ordered W0.5Mo0.5S2, two-dimensional crystal, uniaxially strained in-plane by +6%, normal to a shortest lattice vector, remaining dimensions unchanged / PET-OMat-S (machine-learned potential) (remark: without LO-TO splitting) / highest optical phonon frequency at Γ 432 cm^-1
trigonal InAl2As3 [P3m1], +0.8% uniaxial strain parallel to [0001] / GFN1-xTB (tight binding) (remark: without LO-TO splitting) / highest optical phonon frequency at Γ 349 cm^-1
YCd4PO4 [P4/mmm] / SevenNet-l3i5 (machine-learned potential) (remark: without LO-TO splitting) / highest optical phonon frequency at Γ 429 cm^-1
trigonal CdHgSSe [P3m1] / DFT (PBE) (remark: without LO-TO splitting) / highest optical phonon frequency at Γ 240 cm^-1
hexagonal Au2AlSn [P-6m2], -0.75% uniaxial strain parallel to [0001] / DFT (PBEsol) (remark: without LO-TO splitting) / highest optical phonon frequency at Γ 204 cm^-1
cubic AlAs [F-43m], lattice parameters set to AlP values / PBE+D3 (remark: without LO-TO splitting) / highest optical phonon frequency at Γ 405 cm^-1 [lab value: unstrained AlAs (zinc blende, F-43m): highest zone-centre phonon = 363 cm⁻¹ (Raman)]
orthorhombic CdHg2S3 [C222] / Stillinger-Weber (force field) (remark: without LO-TO splitting) / highest optical phonon frequency at Γ 362 cm^-1
MoSe2, sheet, on the lattice of MoS2 / Stillinger-Weber (force field) (remark: without LO-TO splitting) / highest optical phonon frequency at Γ 398 cm^-1
trigonal TaNbC [P-3m1], (11-20) in-plane biaxial strain of +1.5%, no out-of-plane cell relaxation / DFT (PBE) (remark: without LO-TO splitting) / highest optical phonon frequency at Γ 617 cm^-1
monoclinic Cd2Hg2Se3Te [Pm] / DFT (PBEsol) (remark: without LO-TO splitting) / highest optical phonon frequency at Γ 179 cm^-1
2H-WSe2, biaxially strained by -3.6% in the (0001) plane / PET-OMat-S+D3(BJ) (machine-learned potential) (remark: without LO-TO splitting) / highest optical phonon frequency at Γ 313 cm^-1 [lab value: unstrained WSe2 (P63/mmc): highest zone-centre phonon = 310 cm⁻¹ (resonant Raman scattering)]
tetragonal Hf2NbTiO8 [P-4m2] / PET-OMat-S (machine-learned potential) (remark: without LO-TO splitting) / highest optical phonon frequency at Γ 669 cm^-1
YNbO2Se2 [P-4m2] / SevenNet-l3i5 (machine-learned potential) (remark: doubtful: it relaxed to a cell whose proportions differ from the given one's by over 8%; without LO-TO splitting) / highest optical phonon frequency at Γ 334 cm^-1
zinc-blende GaSb [F-43m], +1% uniaxial strain parallel to [111] / DFT (LDA) (remark: without LO-TO splitting) / highest optical phonon frequency at Γ 228 cm^-1 [lab value: unstrained GaSb (zinc blende, F-43m): highest zone-centre phonon = 225.6 cm⁻¹ (Raman scattering)]
rhombohedral RuNiSi4 [R-3m] / PET-OMat-S (machine-learned potential) (remark: without LO-TO splitting) / highest optical phonon frequency at Γ 344 cm^-1
cubic VO / PET-OMAD-S (machine-learned potential) (remark: without LO-TO splitting) / highest optical phonon frequency at Γ 250 cm^-1
rhombohedral double perovskite Ba2BiSbO6, (10-10) in-plane biaxial strain of +1.6%, no out-of-plane cell relaxation / MACE-MPA-0 (machine-learned potential) (remark: without LO-TO splitting) / highest optical phonon frequency at Γ 629 cm^-1
tetragonal ordered Sn0.125Si0.375Ge0.5 [P-4m2], [001] axis strained by +1.6%, remaining dimensions unchanged / GFN1-xTB (tight binding) (remark: without LO-TO splitting) / highest optical phonon frequency at Γ 332 cm^-1
Al2NP [P3m1], -2.25% biaxial strain in the (10-10) plane / MACE-MPA-0 (machine-learned potential) (remark: without LO-TO splitting) / highest optical phonon frequency at Γ 674 cm^-1
orthorhombic InB2AlP4 [Amm2] / DFT (r2SCAN) (remark: without LO-TO splitting) / highest optical phonon frequency at Γ 664 cm^-1
trigonal Ge5C7 [P3m1] / PET-OMAD-S (machine-learned potential) (remark: without LO-TO splitting) / highest optical phonon frequency at Γ 1140 cm^-1
cubic RuSi [P2_13], lattice parameters set to CoSi values / MACE-MPA-0 (machine-learned potential) (remark: without LO-TO splitting) / highest optical phonon frequency at Γ 543 cm^-1
cubic Pt2AgCu [Fm-3m] / PET-OMat-S (machine-learned potential) (remark: without LO-TO splitting) / highest optical phonon frequency at Γ 186 cm^-1
KI, two-dimensional crystal / MACE-MPA-0 (machine-learned potential) (remark: without LO-TO splitting) / highest optical phonon frequency at Γ 110 cm^-1